Compound	Space group	System	Theory	Remark	Result	experimental value
C2H12Ga2N2	P21/c, No. 14	under an applied pressure of 2 GPa	r2SCAN+D4	doubtful	m_h* (harmonic average over directions) 2.172 m_e	-
N-niobium(V) oxide	-	under biaxial strain of -2.4% in the (001) plane	r2SCAN+rVV10	doubtful: the cell isn't fully relaxed	electron effective mass 0.77 m_e	Nb2O5 (α): electron mass 4 m_e (oxygen-deficient, n-type, Seebeck effect)
Zr6Sc2AsP3	Amm2, No. 38	-	PET-OMAD-S (machine-learned potential)	-	average volume per atom 18.3 Å^3/atom	-
TcPt3O6 (technetium platinum oxide)	Cmmm, No. 65	under biaxial strain of +1.5% in the (010) plane	r2SCAN	-	electronic density of states near the Fermi level (within about 0.2 eV) 0.297 states/eV per atom; ΔE vs. the undeformed cell 6.219 meV per atom; mean biaxial stress (tension positive) 5.936 GPa	-
PbTeWO6	P3, No. 143	-	r2SCAN	-	density 7.453 g cm⁻³; lattice parameter a 5.634 angstrom; lattice constant c 4.981 angstrom; mean distance between the lead site and the 6 closest atoms 2.608 angstrom	-
NaLiV2Se3S	C2/m	-1.5% biaxial strain in the (001) plane	r2SCAN+D3(BJ)	-	m_h* (harmonic average over directions) 1.119 m_e; ΔE vs. the undeformed cell 4.099 meV per atom; mean biaxial stress (tension positive) -2.668 GPa	-
LiAgC2 (lithium silver carbide)	P-6m2, No. 187	-	r2SCAN	-	average volume per atom 16.4 Å^3/atom	-
intermetallic Rh5PtNi4	P3m1, No. 156	uniaxially strained by -3.6% along [0001]	PBEsol	doubtful	average volume per atom 12.5 Å^3/atom	-
GeSe	Pm-3m	-	PBEsol	-	E_f 0.08 eV/atom	GeSe (Pnma): formation enthalpy -50.3 kJ/mol (298.15 K)
Ag3AsO3	R3c	+1.5% biaxial strain in the (0001) plane	LDA	-	electron effective mass 1.25 m_e	-
Ba6SiGeO2	P4/mmm, No. 123	-	LDA	-	average volume per atom 28.8 Å^3/atom	-
CdZr3Se (cadmium zirconium selenide)	Cmcm, No. 63	-	PBEsol	-	E_f -0.53 eV/atom	-
montroydite (mercury(II) oxide)	-	uniaxially strained by -2.4% along [010]	HSE06+BSE	-	median photon energy hν for optical transitions 5.442 eV	-
Ag2PdO2 (silver palladium oxide)	Immm, No. 71	under biaxial strain of +1% in the (010) plane	HSE06	-	computed min. direct gap 2.310 eV	-
Zr3In2S6 (zirconium indium sulfide)	C2/m, No. 12	-	r2SCAN	-	average volume per atom 23.9 Å^3/atom	-
intermetallic In8Ga3	C2/m, No. 12	-	PET-OMAD-S (machine-learned potential)	doubtful: it relaxed to a cell whose proportions differ from the given one's by over 8%	E_f 0.04 eV/atom	-
PbHg4S5 (lead mercury sulfide)	I-4m2, No. 119	-	PET-OMat-S (machine-learned potential)	-	average volume per atom 28.7 Å^3/atom	-
MnP-type PdGe	Pnma	-	PBEsol	-	electronic density of states near the Fermi level (within about 0.2 eV) 0.243 states/eV per atom	-
Mg4SSe3	Amm2, No. 38	under biaxial strain of +2.4% in the (001) plane	PBEsol	-	m_h* (harmonic average over directions) 0.561 m_e; ΔE vs. the undeformed cell 3.427 meV per atom; mean biaxial stress (tension positive) 0.883 GPa	-
C18H4F4N4S4	P-1, No. 2	under an applied pressure of 4.5 GPa	PET-MAD-S 1.6+D3(BJ) (machine-learned potential)	-	average volume per atom 10.0 Å^3/atom	C18H4F4N4S4 (P-1) at ambient pressure: volume 12.15 Å³/atom (93 K, diffraction)
cubic perovskite NiTlF3	Pm-3m, No. 221	-	PBEsol+U	-	m_h* (harmonic average over directions) 1.602 m_e; highest spin moment of any atom 1.764 μ_B	-
C4H8N10O8	P-1	-	rVV10	doubtful	electron effective mass 4.46 m_e	-
intermetallic FeCo6Ga3	P21/m, No. 11	uniaxially strained by +3% along [100]	HSE06	-	electronic density of states near the Fermi level (within about 0.4 eV) 0.278 states/eV per atom; spin polarisation of the electronic states near the Fermi level -15.29 %; highest spin moment of any atom 3.267 μ_B	-
Ti2ZrSeS5	Cm, No. 8	-	HSE12	-	computed band gap 1.17 eV	-